DFT results

SrNaAs (P$\bar{6}$2m) | r²SCAN | calculated energy band gap: 1.5 eV
ordered In$_{0.5}$Ga$_{0.5}$As (F$\bar{4}$3m) | HSE | calculated energy band gap: 0.4 eV [measured: In0.5Ga0.5As (alloy, F-43m): band gap 0.75 eV]
ZnFe$_5$ (P4/mmm) | r²SCAN | calculated energy band gap: 0.0 eV
Hg$_2$AgBSe$_4$ (I$\bar{4}$) | HSE06+D3 | calculated energy band gap: 0.8 eV
Al$_{16}$Sb$_{19}$ (R3) | r2SCAN+rVV10 | calculated energy band gap: 0.9 eV
Re$_4$TaN$_3$ (P$\bar{6}$m2) | HSE | calculated energy band gap: 0.0 eV
W$_3$Hf$_5$O$_{19}$ (P$\bar{1}$) | r²SCAN | calculated energy band gap: 2.7 eV
LiAuF4 (Cmc21) | HSE | calculated energy band gap: 4.3 eV
Zn$_2$CdO$_3$ (Cmc2$_1$) | HSE | calculated energy band gap: 1.9 eV
willemite-type zinc germanate | an optimally tuned hybrid with spin-orbit coupling | calculated energy band gap: 5.3 eV [measured: band gap 4.4 eV (powder, diffuse reflectance)]
Mg2Ni2Ta2O9 (P-3c1) | HSE | calculated energy band gap: 5.0 eV
Y$_2$GeTe$_4$ (R$\bar{3}$m) | HSE | calculated energy band gap: 1.6 eV